Calculated properties

| Compound | Space group | Case | Functional | Remark | Result | experiment |
|---|---|---|---|---|---|---|
| cubic Sb (elemental antimony) | #221 | starting from the Pm-3m structure | PBE+D3(BJ) | - | density of states within about 0.4 eV of the Fermi level 0.485 states/eV per atom; energy relative to the R-3m structure 0.00 meV/atom | - |
| orthorhombic CdHgZnTe3 | #44 | - | DFT (PBEsol) | without LO-TO splitting | highest zone-center phonon frequency 172 cm-1 | - |
| SnGeBi4Te8 | - | sheet, +3.6% biaxial strain in its plane | revTPSS | - | energy relative to the unstrained cell 16.24 meV/atom; mean in-plane stress, positive in tension 2.898 N/m | - |
| tetragonal PdAuAg6 | #123 | under biaxial strain of -2.4% in the (001) plane | LAK | - | density of states within about 0.2 eV of the Fermi level 0.230 states/eV per atom | - |
| trigonal ordered Zn0.5Hg0.5S | #156 | - | optB88-vdW | - | hole mass (harmonic mean over directions) 0.169 m_e; shear modulus (Hill average) 20.00 GPa; Young's modulus (Hill average) 54.07 GPa; elastic constant C11 83.03 GPa; elastic constant C12 47.46 GPa | - |
| tetragonal Cs2RbF3 | #139 | under biaxial strain of +1.2% in the (110) plane | PBE0@PBE | - | calculated band gap 7.84 eV | - |
| chalcopyrite copper gallium ditelluride | - | - | PBEsol+D3 | - | hole mass (harmonic mean over directions) 0.119 m_e | CuGaTe2 (I-42d): hole mass = 0.65 m_e (powder, doped, 300 K, density-of-states mass from measured Seebeck and Hall data) |
| hexagonal ordered Ta0.5Nb0.5N | #187 | - | r2SCAN meta-GGA | - | volume 10.8 Å³/atom | - |
| tetragonal ordered Sn0.5Ge2.5Pb2 | #119 | - | SevenNet-0 (machine-learned potential) | - | lowest optical phonon at the zone centre (negative if imaginary) 22.82 cm⁻¹ | - |
| monoclinic Cs3AlO3 | #14 | - | DFT (PBEsol) | - | mean electron effective mass 0.41 m_e | - |
| InGaAl2N4 | I-4 | at 2.5 GPa | HSE06@PBE | - | calculated smallest direct gap 3.387 eV | - |
| AgCuCd | Imma | +1.5% uniaxial strain along [001] | PBE+SOC | - | calculated band gap 0.00 eV | - |
| trigonal BaSrMg4Bi4 | #164 | +2.4% axial strain in the [1-100] direction | MACE-MPA-0+D3(BJ) (machine-learned potential) | - | volume 32.5 Å³/atom | - |
| monoclinic ordered Ga1.5Al0.5O3 | #8 | -3.6% axial strain in the [010] direction | PBE+D3 | - | mean electron effective mass 0.27 m_e | - |
| orthorhombic Ta2NbN3 | #44 | +3.6% axial strain in the [001] direction | DFT (PBEsol) | - | density of states within about 0.4 eV of the Fermi level 0.088 states/eV per atom; energy relative to the unstrained cell 23.12 meV/atom; uniaxial stress, positive in tension 19.38 GPa | - |
| rhombohedral ScIn3O6 | #155 | 50% unlike-species pairs, R32 ordering | TPSS | doubtful: it includes the strain energy of another functional's geometry | energy relative to the R3 order 1.312 meV/atom | - |